PbTaSbO6 (F-43m) | HSE03 | calculated direct gap Eg,dir: 4.211 eV
NbO6Pb2Sn (I4/m), at the lattice parameters of Ba2NbSnO6 | GGA-PBEsol | calculated bandgap energy: 0.00 eV
Sc2Ga2AlN5 (R3m) | MACE-MPA-0 (machine-learned potential) | bulk elastic modulus: 215 GPa
NbTe4W, two-dimensional (2D) nanosheet | GGA-PBEsol | D(E) averaged from about 0.2 eV below to about 0.2 eV above EF: 0.676 states/eV per atom
CGeSiSn (Cm) | r²SCAN | lattice constant a: 13.50 Å | cell length b: 3.124 Å | c-axis length: 7.163 Å | theoretical density: 5.239 g/cm^3 | ⟨dNN⟩: 2.089 Å | angle between the a and c axes of the conventional cell: 103.7 deg
Bi2Na2SSe3 (Imm2) | GGA-PBE | enthalpy of formation: -0.71 eV/atom
Al2HgS4 (Fd-3m) | DFT-LDA | average volume per atom: 19.0 Å^3/atom; vs lab value: Al2HgS4 (I-4): volume 22.07 Å³/atom (diffraction)
Cd6S5Se (P3m1) | HSE06@PBE | calculated bandgap energy: 1.70 eV
antifluorite Na2O, +1.2% axial strain in the [111] direction | GGA-PBE | energy difference ΔE with respect to the unstrained lattice: 0.347 meV atom⁻¹ | uniaxial stress (tension positive): 0.706 GPa
Cd4MnO5 (C2/m) | PBE+U | average volume per atom: 13.2 Å^3/atom
Ba2O6TiZr (Pmm2), relaxed from a Pmm2 structure | MACE-MPA-0+D3(BJ) (machine-learned potential) | average volume per atom: 14.2 Å^3/atom
NbMoN2 (P-3m1), -1.5% uniaxial strain along [0001] | r²SCAN | average volume per atom: 10.3 Å^3/atom
wurtzite BP, -0.5% equibiaxial strain in (0001) | GGA-PBE | average volume per atom: 11.7 Å^3/atom; vs lab value: unstrained BP (F-43m): volume 11.68 Å³/atom (diffraction)
PbFCl-type ClOY, +3% equibiaxial strain in (110) | HSE06@PBE | calculated direct gap Eg,dir: 6.498 eV
CHfSiW (R3m), -1% axial strain in the [1-100] direction | GGA-PBEsol | D(E) averaged from about 0.2 eV below to about 0.2 eV above EF: 0.434 states/eV per atom | Fermi-surface average of vF: 3.942 10⁵ m/s | energy difference ΔE with respect to the unstrained lattice: 0.911 meV atom⁻¹ | uniaxial stress (tension positive): -1.874 GPa
Co3Fe2Ga (P4/mmm), -3% equibiaxial strain in (100) | PET-OMat-S (machine-learned potential) | energy difference ΔE with respect to the unstrained lattice: 11.71 meV atom⁻¹ | mean in-plane normal stress in the tension-positive convention: -5.050 GPa